Formula & Space group & System & Functional & Remark & Result & expt. \\
\hline
CuAu-ordered GaP$_{0.5}$As$_{0.5}$ & - & +1% biaxial strain in the (001) plane, other dimensions held & r²SCAN+rVV10 & - & strain energy 3.246 meV atom⁻¹; mean in-plane stress (negative in compression) 2.067 GPa & - \\
Al$_2$B$_2$N$_3$Sb & Amm2 & at 4 GPa & PBE & - & volume 13.8 Å³ per atom & - \\
SnTiSe$_4$ & P3m1 & at 1.5 GPa & PET-OMat-S+D3(BJ) (machine-learned potential) & - & volume 22.6 Å³ per atom & - \\
ordered AlSe$_{0.25}$S$_{0.75}$ & P-6m2 & - & PET-OMat-S+D3(BJ) (machine-learned potential) & - & maximum zone-centre vibrational frequency of the computational cell 478.4 cm⁻¹; total energy with respect to the P3m1-ordered phase 0.086 meV atom⁻¹ & - \\
InGaN2 & R3m & - & HSE06 & - & computed lowest direct bandgap 1.089 eV & In0.5Ga0.5N (alloy, wurtzite, P63mc): band gap 1.75 eV (film, 295 K, optical absorption) \\
Si$_2$GeO$_6$ & C2 & -1.5% biaxial strain in the (001) plane & PBE & - & conduction-band effective mass 0.54 mₑ & - \\
MoWTa$_2$P$_4$ & P3m1 & - & PET-OMat-S (machine-learned potential) & - & bulk elastic modulus 207 GPa & - \\
chromium(II) iodide & P2$_1$ & -3% uniaxial strain along [100] & HSE06 & - & magnetization M 0.00 μ_B/atom & - \\
ordered Hf$_{0.5}$Zr$_{0.5}$Ni$_3$ & P-6m2 & +3% uniaxial strain along [11-20], other dimensions held & revPBE & - & DOS within ~0.2 eV of E$_F$ 0.267 states/eV per atom & - \\
Al$_4$Cu$_3$Ni$_5$ & P3m1 & at 20 GPa & PBEsol & - & cell parameter a 3.895 Å; lattice parameter c 9.608 Å; ρ 7.788 g/cc; average nearest-neighbor distance ⟨d$_{NN}$⟩ 2.361 Å; minimum first-shell distance around Al 2.333 Å; longest Al–neighbour distance in the first coordination sphere 2.852 Å & - \\
vacancy-ordered double perovskite cesium hexabromostannate & - & - & PBE & doubtful & hole effective mass (harmonic mean over directions) 1.378 mₑ & - \\
ordered Ga$_{0.5}$Al$_{0.5}$Sb & R3m & - & HSE06@PBE & - & computed band gap 0.89 eV & - \\
Fe$_3$Mn & P4/mmm & +1% biaxial strain in the (110) plane & RPBE & - & magnetization M 1.95 μ_B/atom & - \\
ordered Sn$_{0.125}$Si$_{0.375}$Ge$_{0.5}$ & P3m1 & +2.4% biaxial strain in the (0001) plane & GFN1-xTB (tight binding) & - & volume 25.1 Å³ per atom & - \\
Fe2PtPd & Pmm2 & - & LDA & - & DOS within ~0.4 eV of E$_F$ 0.866 states/eV per atom; spin polarisation near the Fermi level -45.86 %; largest single-site spin moment (m$_{max}$) 3.005 μB & - \\
SnSi$_2$Ge$_3$ & I-4m2 & +0.75% biaxial strain in the (001) plane & PET-OMat-S (machine-learned potential) & without LO-TO splitting & maximum zone-center phonon frequency (no LO-TO splitting) 366 cm⁻¹ & - \\
GeSi5N8 & Pm & - & r2SCAN & - & volume 10.7 Å³ per atom & - \\
ZrSi4C5 & R3m & - & PBE & - & ρ 3.769 g/cc; average nearest-neighbor distance ⟨d$_{NN}$⟩ 1.929 Å; cell parameter a 3.173 Å; lattice parameter c 39.95 Å; ⟨d⟩ from the Zr site to its 4 NNs 2.136 Å & - \\
tantalum disulfide & - & nanosheet, +4% biaxial strain in its plane & CHGNet 0.3.0 (machine-learned potential) & - & frequency of the lowest Γ-point optical mode (negative values denote imaginary frequencies) 144.5 cm⁻¹ & - \\
Zn$_3$Cd$_2$Se$_3$Te$_2$ & R3m & - & TPSS & - & computed band gap 0.24 eV & - \\
InCdTeSe & P4/mmm & +4.5% uniaxial strain along [110], other dimensions held & PBE+rVV10L & - & DOS within ~0.2 eV of E$_F$ 0.238 states/eV per atom; ⟨v$_F$⟩ 10.78 10⁵ m/s & - \\
AlCa$_2$Li & Fm-3m & - & MACE-MPA-0 (machine-learned potential) & - & volume 27.4 Å³ per atom & - \\
NbSSe & - & nanosheet, +1.5% biaxial strain in its plane & PET-OMat-S (machine-learned potential) & - & strain energy 5.439 meV atom⁻¹; mean in-plane stress (σ$_{xx}$ + σ$_{yy}$)/2 (negative in compression) 1.606 N/m & - \\
Al$_2$NiTa & I-4m2 & - & EAM (force field) & doubtful: it relaxed to a cell whose proportions differ from the given one's by over 8%; without LO-TO splitting & maximum zone-center phonon frequency (no LO-TO splitting) 312 cm⁻¹ & - \\